Simulation summary

With GGA-PBEsol, we obtain for AlBAs2 in P-4m2, #115 a calculated minimum vertical band gap of 0.579 eV.

With LAK, we obtain for MoZrN2 in P3m1, #156 (remark: doubtful: it includes the strain energy of another functional's geometry) a formation energy of -0.83 eV atom⁻¹.

Calculations on ordered CsBr0.5I0.5 in P4/mmm, #123 with RPBE yield a C33 of 19.27 GPa and a C44 of 0.51 GPa.

With PBE0@PBE, we obtain for Bi2S2Te in I41md a calculated band gap of 2.66 eV.

Calculations on C36 Co2Nb with r²SCAN yield a volume of 12.4 Å³ per atom. In the lab, Co2Nb (Fd-3m) shows a volume of 12.95 Å³/atom (diffraction).

Calculations on Mn4Li12SO11 in Amm2, #38 with MACE-MPA-0 (machine-learned potential) (remark: not the ground state; without LO-TO splitting) yield an ω_max(Γ) of 664 cm⁻¹.

Calculations on PbTeO3 in P21/m (-1% uniaxial strain along [010]) with r²SCAN yield a longest Pb bond length in the first coordination shell of 2.732 angstrom and a strain averaged over the two transverse directions of 0.349 %.

Calculations on GaTi6As in P-6m2, #187 (biaxial ε∥ = -1%, (0001) plane) with GGA-PBEsol yield a relative change in the (0001) interplanar spacing of 0.698 %.